crystal	symmetry	case	functional	volume per atom [A^3/atom]	expt.
NaO2Tl	R-3m, rhombohedral	1.5 GPa	PET-OMAD-S (machine-learned potential)	13.3	-
ε-NTi2	P4_2/mnm, tetragonal	-	GFN1-xTB (tight binding)	12.3	volume = 12.37 Å³/atom (diffraction)
In2SSe	R3m, rhombohedral	-	PBEsol+D3(BJ)	25.8	-
AlGaN2	R3m, rhombohedral	uniaxial strain ε = +1% along [1-100]	PET-OMAD-S+D3(BJ) (machine-learned potential)	10.8	-